Calculated properties

Formula & Space group & Case & Method & Remark & Average volume per atom [Å³/atom] & lab value \\
\hline
PtGeS & Pca21 & - & SCAN & - & 16.8 & - \\
Mg2CoPtCu4 & I4/mmm & - & MS-B86bl & not the ground state & 13.3 & - \\
RuNi$_{2}$Ge$_{3}$ & P4/mmm & - & GGA-PBEsol & - & 12.9 & - \\
VSbO$_{5}$ & P4/nmm & - & PBEsol+U+D3(BJ)-ATM & doubtful: it relaxed to a cell whose proportions differ from the given one's by over 8% & 12.9 & - \\
BS & Fmm2 & - & rev-vdW-DF2 & - & 13.7 & - \\
MgO & I4/m & - & MS1 & - & 14.1 & MgO (Fm-3m): volume 9.34 Å³/atom (296 K, diffraction) \\
MgRu$_{2}$B$_{2}$ & P4/mbm & - & vdW-DF3-opt2 & - & 10.6 & - \\
VRhSb & F-43m & at 5 GPa & r²SCAN & - & 17.9 & - \\
SrAg$_{2}$PbCl$_{6}$ & R$\bar{3}$ & -1.5% uniaxial strain along [1-100] & HSE & - & 30.0 & - \\
Ca2SbF & Pmmn & - & PET-MAD-S 1.6 (machine-learned potential) & - & 25.5 & - \\
Mg2WPt3 & P4/mmm & - & WC & - & 15.4 & - \\
Pt$_{2}$CuAl$_{6}$ & P$\bar{3}$m1 & - & optB88-vdW & - & 17.2 & - \\
MgGdSc$_{2}$Pt$_{2}$ & C2/m & - & MACE-MPA-0 (machine-learned potential) & - & 21.0 & - \\
Zr$_{2}$PdCu & P4/mmm & - & AM05 & - & 17.4 & - \\
fluorite-type PtSn$_{2}$ & Fm$\bar{3}$m & - & PET-OMAD-S (machine-learned potential) & - & 22.3 & volume 22.19 Å³/atom (diffraction) \\
Y$_{2}$PdAg & P4/mmm & -2% biaxial strain in the (110) plane & r²SCAN & - & 22.2 & - \\